rSCAN run on CuAu-type copper indium diselenide, -2% biaxial strain in the (001) plane finished: atomic volume = 24.2 Å³ per atom [experiment: unstrained CuInSe2 (I-42d): volume = 24.30 Å³/atom (293 K, diffraction)]
GGA-PBEsol run on AlGaBN3 (space group P3m1), at 5 GPa finished: atomic volume = 9.1 Å³ per atom
LDA run on SnInScSiO7 (space group P1) finished: atomic volume = 12.6 Å³ per atom
r²SCAN run on ordered AlAs0.5Sb0.5 (space group R3m), -2% uniaxial strain along [11-20] finished: atomic volume = 25.8 Å³ per atom
GGA-PBE run on Ti2Ag5F13 (space group C2/m), +0.5% biaxial strain in the (001) plane finished: atomic volume = 14.6 Å³ per atom
PET-MAD-S 1.6 (machine-learned potential) run on ordered Ga0.8Al0.2P (space group R3m) finished: atomic volume = 20.3 Å³ per atom
r²SCAN run on Al2GaScN4 (space group Pm), +1.5% biaxial strain in the (010) plane finished: atomic volume = 11.8 Å³ per atom
TPSS run on ordered Sn0.6Ge0.4 (space group P4/mbm) finished: atomic volume = 24.0 Å³ per atom
MACE-MPA-0+D3(BJ) (machine-learned potential) run on silver tetrachlorogallate (space group C2/m) finished: atomic volume = 23.7 Å³ per atom
GGA-PBE run on Ga5In2As7 (space group P1), +2.4% biaxial strain in the (100) plane (remark: doubtful: it relaxed to a cell whose proportions differ from the given one's by over 8%) finished: atomic volume = 26.2 Å³ per atom
PET-MAD-S 1.6 (machine-learned potential) run on cubic silicon nitride, at 4.5 GPa finished: atomic volume = 8.1 Å³ per atom [experiment: Si3N4 (P63/m) at ambient pressure: volume = 10.39 Å³/atom (200 K, diffraction)]
PBE+D3 run on InGaAlSb3 (space group Cm) finished: atomic volume = 31.8 Å³ per atom
SevenNet-l3i5 (machine-learned potential) run on HfNbZrTiO8 (space group I-4), +1.2% biaxial strain in the (001) plane finished: atomic volume = 11.5 Å³ per atom
GGA-PBEsol run on LaBe (space group Pm-3m) finished: atomic volume = 22.4 Å³ per atom
MACE-MPA-0 (machine-learned potential) run on Al2Co6NbHfTa2 (space group P3m1) finished: atomic volume = 13.5 Å³ per atom
SCAN run on GaCsOSe (space group Pmm2) finished: atomic volume = 25.4 Å³ per atom